As measured, unstrained Si3N4 (P31c) has a volume of 10.49 Å³/atom (diffraction). Calculations on alpha-silicon nitride (-0.75% biaxial strain in the (0001) plane) with GFN1-xTB (tight binding) yield a volume of 11 Å³/atom. Calculations on WRu3O8 [P2/m] with PET-MAD-S 1.6 (machine-learned potential) yield a volume of 11 Å³/atom. Calculations on Al₆Cu₂AgCo [P3m1, No. 156] with DFT-PBEsol yield a volume of 15 Å³/atom. Calculations on In₃P₂As [I-4m2, No. 119] with GFN1-xTB (tight binding) yield a volume of 27 Å³/atom. With rigid-ion Morse (force field), we obtain for TiSi₂GeO₈ [P-1, No. 2] (at 12 GPa) a volume of 9 Å³/atom. Calculations on Ti8Al4CN3 [P2/m] (+3% biaxial strain in the (001) plane) with DFT-PBE yield a volume of 14 Å³/atom. With DFT-PBEsol, we obtain for Ba2ZrTiO6 [P4/mmm] (-1% uniaxial strain along [001]) a volume of 14 Å³/atom. In experiments on unstrained Li2O (Fm-3m), the volume is 8.19 Å³/atom (diffraction). Calculations on Li2O [Fm-3m] (+1.2% biaxial strain in the (001) plane) with SevenNet-l3i5 (machine-learned potential) yield a volume of 9 Å³/atom. Calculations on Ni₂Pt₂GeSi₃ [Pm, No. 6] (+2% biaxial strain in the (010) plane) with DFT-PBE yield a volume of 14 Å³/atom. With DFT-PBEsol, we obtain for PdCo₃B₂ [Fmm2, No. 42] (spins ferromagnetic) a volume of 9 Å³/atom. Calculations on TiHfSr₂O₆ [I4/m, No. 87] (-1.5% biaxial strain in the (001) plane) with DFT-PBEsol yield a volume of 12 Å³/atom. With PBE+U, we obtain for PtMnF₄ [I4/mcm, No. 140] a volume of 13 Å³/atom. Calculations on C15 Ni₂Ca [Fd-3m, No. 227] with vdW-DF-cx yield a volume of 15 Å³/atom. With optB88-vdW, we obtain for MoSTe [R3m, No. 160] (-1.6% biaxial strain in the (0001) plane) a volume of 22 Å³/atom. Calculations on Ru₂AgNi [P4mm, No. 99] with DFT-PBE yield a volume of 14 Å³/atom. Calculations on HfVSSe₃ [P3m1, No. 156] (spins alternating (10-10) planes) with PBE+D3(BJ) yield a volume of 21 Å³/atom. Calculations on Sn₂Cs₂Br₃I₃ [Pmmm, No. 47] (-0.75% biaxial strain in the (001) plane) with DFT (LDA) yield a volume of 41 Å³/atom. With DFT-PBE, we obtain for Cd2SeTe [P-6m2] a volume of 26 Å³/atom. With DFT (LDA), we obtain for HgCdSSe [P3m1, No. 156] a volume of 26 Å³/atom. With optB88-vdW, we obtain for TcWO₆ [P4/mmm, No. 123] a volume of 14 Å³/atom. As measured, HfO2 (P21/c) has a volume of 11.53 Å³/atom (diffraction). Calculations on anatase HfO2 [I41/amd] with SCAN yield a volume of 14 Å³/atom. Experiment gives Ta3S2 (Aem2) a volume of 18.05 Å³/atom (diffraction). Calculations on Ta₃S₂ [Aem2, No. 39] with MACE-MPA-0 (machine-learned potential) yield a volume of 18 Å³/atom. Calculations on Ni₂FeSe₄ [Fd-3m, No. 227] with MACE-MPA-0 (machine-learned potential) yield a volume of 18 Å³/atom. With DFT-PBE, we obtain for ordered Hf₀.₇₅Ti₀.₂₅O₂ [P-4m2, No. 115] a volume of 11 Å³/atom. With PET-OMat-S (machine-learned potential), we obtain for Mg3Pt3As4 [P-43m] a volume of 22 Å³/atom. With DFT-PBE, we obtain for RuHfSr₃O₇ [I4mm, No. 107] (-0.8% biaxial strain in the (001) plane) a volume of 14 Å³/atom. Calculations on Sn₂LaKO₆ [P4/mmm, No. 123] with rVV10+U yield a volume of 14 Å³/atom. Experimentally, Li2AuSb (F-43m) has a volume of 16.71 Å³/atom (diffraction). With DFT (r2SCAN), we obtain for Li2AuSb [F-43m] a volume of 18 Å³/atom. With PET-OMat-S+D3(BJ) (machine-learned potential), we obtain for InGaSSe [P-6m2] a volume of 25 Å³/atom. Calculations on GaBP2 [P-4m2] (at 10 GPa) with DFT-PBE yield a volume of 15 Å³/atom. Calculations on Al₃Cu₂Ir [Fmm2, No. 42] with DFT (r2SCAN) yield a volume of 14 Å³/atom. With DFT (r2SCAN), we obtain for ordered W₀.₅Mo₀.₅N [Cc, No. 9] a volume of 10 Å³/atom.